DFT results

Calculations on Hg₅STe₄ (R3m) with HSE06 (remark: doubtful: it includes the strain energy of another functional's geometry) yield a formation energy from the elements of -0.25 eV atom⁻¹.
With SOGGA, we obtain for Rb2PdH4 (P42/mnm) (remark: doubtful: it includes the strain energy of another functional's geometry) a formation energy from the elements of -0.28 eV atom⁻¹.
Calculations on Ba₂Sr₂Ag (P4/mmm) with HSE06 (remark: doubtful: it includes the strain energy of another functional's geometry) yield a formation energy from the elements of -0.08 eV atom⁻¹.
With LDA, we obtain for Y₂VPO₈ (I4̄m2) a formation energy from the elements of -3.38 eV atom⁻¹.
With HSE06, we obtain for HfNbZn6 (P4/mmm) a formation energy from the elements of -0.17 eV atom⁻¹.
With r2SCAN+rVV10, we obtain for YCuOSe (P4/nmm) a formation energy from the elements of -2.23 eV atom⁻¹.
With rMS-RPBEl, we obtain for Mg₂CdZnO₄ (P4̄m2) a formation energy from the elements of -1.76 eV atom⁻¹.
With r2SCAN, we obtain for MgZnGe₂As₄ (Pc) a formation energy from the elements of -0.28 eV atom⁻¹.
With r2SCAN+SOC, we obtain for La₅LuIn₂N₂ (I4/mmm) a formation energy from the elements of -1.04 eV atom⁻¹.
With PBEsol, we obtain for Sc₃Ir₂Cu (Cmmm) a formation energy from the elements of -0.78 eV atom⁻¹.
Calculations on Nb4V2CN5 (P3m1) with PET-OMAD-S (machine-learned potential) yield a formation energy from the elements of -1.16 eV atom⁻¹.
In experiments on Cu3SbS4 (I-42m), the formation enthalpy is -248 kJ/mol (powder, 298 K, EMF). Calculations on famatinite Cu₃SbS₄ (I4̄2m) with PET-OMAD-S (machine-learned potential) yield a formation energy from the elements of -0.26 eV atom⁻¹.
With WC, we obtain for MoRu2RhAl2 (P4mm) a formation energy from the elements of -0.52 eV atom⁻¹.
Calculations on Cu₄SnSb (R3̄m) with r2SCAN yield a formation energy from the elements of 0.16 eV atom⁻¹.
Calculations on K₂LuInO₄ (P2/m) with PBEsol yield a formation energy from the elements of -2.21 eV atom⁻¹.
Calculations on RbMg₄P₂Bi (R3̄m) with HSE06 yield a formation energy from the elements of -0.59 eV atom⁻¹.